First-principles data

- TiNbCu (space group P4/nmm): DFT-r2SCAN magnetic moment per atom 0.00 μ_B/atom
- ordered In0.5Ga0.5N (space group #122), tin-on-indium substitution (SnIn): a hydrogen-like model (on r2SCAN's band mass) (remark: a hydrogen-like estimate) donor level below the CBM (HSE06) 0.01 eV, HSE06 ionization energy of the deepest defect level, measured from the nearer band edge 0.01 eV
- (210) AlHo3N surface (space group #221): DFT-r2SCAN specific surface energy 1.60 J/m2
- Co3Fe (space group #221): DFT-r2SCAN formation energy -0.01 eV per atom
- Zr3ZnGa3 (space group Cmcm): DFT-r2SCAN bulk modulus B_0 120 GPa
- (110) ordered Hg0.125Cd0.875Te surface (space group #216): band alignment in G0W0 (on r2SCAN's bands) ionisation energy of the most stable surface (G₀W₀) 6.21 eV, G0W0 electron affinity 4.77 eV
- Zr5Sc2O13 (space group #146): DFT-HSE06 magnetic moment per atom 0.00 μ_B/atom
- (110) Ga4Pd3Y2 surface (space group #60), slab: large: BEEF-vdW, on RPBE's structures O adsorption energy (BEEF-vdW) -2.44 eV, BEEF-vdW adsorption energy of CO -1.63 eV, difference in adsorption energies (O minus CO) at the BEEF-vdW level -0.80 eV
- Fe12As5 (space group R32): DFT-r2SCAN shear elastic modulus 45 GPa, Young's modulus 120 GPa
- Pt2LaSi2 (space group #139): DFT-r2SCAN magnetic moment per atom 0.00 μ_B/atom
- InY3Te6 (space group #58): DFT-r2SCAN formation energy -1.31 eV per atom
- In2CuLiSe4 (space group #82): DFT-HSE06 computed direct gap E_g^dir 1.56 eV, bandgap calculated with spin–orbit coupling (SOC) 1.47 eV [expt.: In2CuLiSe4 (alloy, I-42d): band gap 1.5 eV]